Computed values

NbOsAs [F-43m]; PET-OMat-S (machine-learned potential) (remark: without LO-TO splitting); maximum zone-center phonon frequency (no LO-TO splitting) 217 cm^-1
rhombohedral RuLaBa2O6 [No. 148], +0.75% equibiaxial strain in (0001); HISS (remark: not the ground state; without LO-TO splitting); maximum zone-center phonon frequency (no LO-TO splitting) 784 cm^-1
tetragonal SnBaLi2O4 [No. 121]; DFT (PBEsol) (remark: without LO-TO splitting); maximum zone-center phonon frequency (no LO-TO splitting) 618 cm^-1
rhombohedral ErCsS2 [No. 166], +2.4% equibiaxial strain in (0001); PET-OMat-S (machine-learned potential) (remark: without LO-TO splitting); maximum zone-center phonon frequency (no LO-TO splitting) 254 cm^-1
tetragonal Ga2Nb6C [No. 123]; DFT (PBEsol) (remark: without LO-TO splitting); maximum zone-center phonon frequency (no LO-TO splitting) 718 cm^-1
trigonal Zn3HgSSe3 [No. 156]; r2SCAN meta-GGA (remark: without LO-TO splitting); maximum zone-center phonon frequency (no LO-TO splitting) 313 cm^-1
In2Al5P3Bi4 [R3m]; DFT (PBEsol) (remark: without LO-TO splitting); maximum zone-center phonon frequency (no LO-TO splitting) 409 cm^-1
tetragonal InScN2 [No. 141], external pressure of 5 GPa; DFT (PBEsol) (remark: without LO-TO splitting); maximum zone-center phonon frequency (no LO-TO splitting) 524 cm^-1
tetragonal Ca2SrBaSb2O [No. 107]; BLYP (remark: without LO-TO splitting); maximum zone-center phonon frequency (no LO-TO splitting) 292 cm^-1
NbAs [I41md], +2.4% biaxial strain in the (100) plane; PET-MAD-S 1.6 (machine-learned potential) (remark: without LO-TO splitting); maximum zone-center phonon frequency (no LO-TO splitting) 262 cm^-1; vs experiment: unstrained NbAs (non-centrosymmetric body-centred tetragonal (NbAs type), I41md): highest zone-centre phonon = 268.2 cm⁻¹ (single crystal, 300 K, polarized micro-Raman)
cubic GaCd3Au4Mg4 [No. 215]; DFT (PBEsol) (remark: without LO-TO splitting); maximum zone-center phonon frequency (no LO-TO splitting) 228 cm^-1
cubic PdAuYLa [No. 216]; DFT (PBEsol) (remark: without LO-TO splitting); maximum zone-center phonon frequency (no LO-TO splitting) 133 cm^-1